Ba2PbSnO6 (space group No. 123), biaxially strained by +3% in the (001) plane / PBE / average volume per atom: 16.4 Å³/atom
PdCoOS (space group No. 160) / PBEsol / average volume per atom: 12.6 Å³/atom
Ta4FeS8 (space group No. 216) / PBEsol / average volume per atom: 18.5 Å³/atom
NaYAsBr (space group No. 160), biaxially strained by -2% in the (0001) plane / PBE / average volume per atom: 27.3 Å³/atom
Na2S (space group P63/mmc) / SevenNet-0 (machine-learned potential) / average volume per atom: 20.7 Å³/atom; vs experimental value: Na2S (Fm-3m): volume = 23.39 Å³/atom (diffraction)
GeSiO4 (space group Cmmm), +3% uniaxial strain along [010] / PBE / average volume per atom: 9.1 Å³/atom
ordered Sn0.3Ge0.4Si0.3 (space group No. 8) / PBEsol / average volume per atom: 25.0 Å³/atom
cinnabar mercury telluride / r2SCAN / average volume per atom: 32.8 Å³/atom; vs experimental value: HgTe (F-43m): volume = 33.85 Å³/atom (diffraction)
ordered NiGe0.375Si0.625 (space group No. 8), uniaxial [010] strain of -1.6% / PET-OMat-S (machine-learned potential) / average volume per atom: 12.7 Å³/atom
Ga4TeSe2S (space group P3m1) / PBE+D3(BJ) / average volume per atom: 25.1 Å³/atom
NaY2ScS4 (space group No. 12), uniaxial [010] strain of +1.5% / PET-MAD-S 1.6 (machine-learned potential) / average volume per atom: 20.6 Å³/atom
AlB2N3 (space group No. 8) / MACE-MPA-0 (machine-learned potential) / average volume per atom: 9.7 Å³/atom
C (space group Fd-3m), +1.5% biaxial strain in the (001) plane / r2SCAN+D3(BJ)-ATM / average volume per atom: 5.8 Å³/atom; vs experimental value: unstrained C (Fd-3m): volume = 5.67 Å³/atom (diffraction)
magnesium sulfide (space group No. 216), uniaxial [111] strain of +1.5% / PBE+D3(BJ) / average volume per atom: 22.4 Å³/atom; vs experimental value: unstrained MgS (Fm-3m): volume = 17.61 Å³/atom (diffraction)
TiTaNbRu3 (space group Pmm2), at 4 GPa / r2SCAN / average volume per atom: 15.1 Å³/atom
BaSrTi2O6 (space group Fm-3m), at 2.5 GPa / rigid-ion Morse (force field) / average volume per atom: 12.3 Å³/atom